Simulation summary

formula, symmetry, system, method, remark, result, measured
(11-20) Nb2WCN2 surface, #187, 7.3 Å film, hybrid DFT (HSE06), -, density of electronic states g(E) within roughly 0.2 eV on either side of the Fermi level 0.369 states/eV per atom, -
D019 WIr3, -, -, DFT (r2SCAN), -, lattice parameter a 5.510 Å; c-axis lattice parameter 4.395 Å, "a = 5.499, c = 4.394 Å (powder, time-of-flight neutron diffraction)"
(10-10) Zn6Se5Te surface, #157, 18.1 Å film, PBEsol+D3, -, ionization potential (IP) 5.6 eV, -
LaRhSiN, P4/nmm, "(100) surface, 5.9 Å film", hybrid DFT (HSE06), -, theoretical electronic band gap 0.0 eV, -
(11-20) Hg2Zn3Te5 surface, #160, 4.4 Å film, PET-OMAD-S (machine-learned potential), -, surface energy per unit area 0.2 J m⁻², -
Hf2Zr2TiSe10, #8, "two-dimensional crystal, 1 layer", rVV10, -, cleaving energy 0.4 J m⁻², -
(1 0 0) K2CN2 surface, #12, 5.4 Å film, hybrid DFT (HSE06), -, EA 0.5 eV, -
CsH, P-6m2, "Ba substituting for Cs, 1 in 18", SOGGA, doubtful, total spin magnetic moment of the cell 0.498 Bohr magnetons; maximum local spin moment 0.016 Bohr magnetons, -
Nb3W5, #229, "neutral Nb vacancy, 32-atom cell", DFT (r2SCAN), -, density of electronic states g(E) within roughly 0.4 eV on either side of the Fermi level 0.615 states/eV per atom, -
Cs2V5O13, #107, "neutral Cs vacancy, 40-atom cell", DFT (PBEsol), -, total spin magnetic moment of the cell 1 Bohr magnetons; maximum local spin moment 0.238 Bohr magnetons, -
Ti3InN2, #194, "neutral In vacancy, 48-atom cell", DFT (r2SCAN), -, mean outward displacement of first-shell atoms from the defect site -0.005 Å; maximum change in position of a host atom 0.070 Å, -
(1 0 0) GdFeO3-type LaTiO3 surface, -, 8.4 Å film, DFT (PBEsol), doubtful: this method may have relaxed the cell to another structure than the given one, surface energy per unit area 1.3 J m⁻², -
infinite-layer SrCuO2, -, "Se at the Cu position, 1 in 8", hybrid DFT (HSE06), -, density of electronic states g(E) within roughly 0.4 eV on either side of the Fermi level 0.170 states/eV per atom, -
(1 0 0) Pt2ZnGa2 surface, #127, 3.5 Å film, DFT (r2SCAN), -, work function 4.6 eV, -
MgZr2, C2/m, -, EAM (force field), -, average volume per atom 22 Å³ per atom, -
BaSrSn2Se4, #10, "Bi at the Sn position (site 1 of 2), 1 in 8", DFT (r2SCAN), doubtful: it includes the strain energy of another functional's geometry, energy of substitution 1.0 eV, -
Ba2SnSiGe2, Pc, -, DFT (PBEsol), -, average volume per atom 29 Å³ per atom, -
Hf2AlGe4, #115, "Zn at the Al position, 25% Zn", r2SCAN+SOC, -, density of electronic states g(E) within roughly 0.4 eV on either side of the Fermi level 0.286 states/eV per atom, -
stannite Cu2ZnGeSe4, I-42m, "Cd substituting for Zn, 1 in 4", rev-vdW-DF2, -, theoretical HOMO-LUMO energy gap ΔEHL 0.000 eV, -
(1 1 0) ScPtAgZn surface, #216, 11.3 Å film, DFT (PBEsol), -, surface energy per unit area 1.3 J m⁻², -
V2MoAl, #131, -, rVV10, doubtful: it includes the strain energy of another functional's geometry, heat of formation -0.2 eV/atom, -
SrPt3Si2, #194, "neutral interstitial O atom, 36-atom cell", DFT (r2SCAN), -, maximum change in position of a host atom 0.628 Å, -
Sc2Ti2Sn2O, #139, "N at the O position, 1 in 5", r2SCAN+rVV10+SOC, -, density of electronic states g(E) within roughly 0.4 eV on either side of the Fermi level 0.806 states/eV per atom, -
TiV3O8, P1, "Fe substituting for V (site 1 of 3), 1 in 9", DFT (r2SCAN), -, energy of substitution 3.0 eV, -
(1 1 0) Zr3Se4 surface, #12, 10.4 Å film, r2SCAN+SOC, -, work function 4.2 eV, -
SrScAgSSe2, #63, "neutral Sc vacancy, 36-atom cell", DFT (PBEsol), -, mean outward displacement of first-shell atoms from the defect site 0.248 Å; maximum change in position of a host atom 0.924 Å, -
h-BaTiO3, -, "H at the O position (site 1 of 2), 1 in 18", DFT (r2SCAN), -, total spin magnetic moment of the cell 0.920 Bohr magnetons; maximum local spin moment 0.193 Bohr magnetons, -
(1 0 0) Zn2SnGeAs4 surface, #82, 11.5 Å film, DFT (r2SCAN), -, EA 4.6 eV, -
K2RbAg3O6, #10, -, SevenNet-l3i5 (machine-learned potential), -, heat of formation -0.7 eV/atom, -
(0 0 1) K2NiF4-type Ca2SiO4 surface, -, 17.4 Å film, HISS, -, EA 0.6 eV, -
VSe2, #194, "two-dimensional crystal, 1 layer", r2SCAN+D3(BJ), -, mean nearest-neighbour distance 2.492 Å; out-of-plane distance between the outermost atoms 3.079 Å; lattice parameter a 3.394 Å, -
(1 0 0) PdCu3 surface, #139, 9.2 Å film, DFT (r2SCAN), -, surface energy per unit area 1.7 J m⁻², -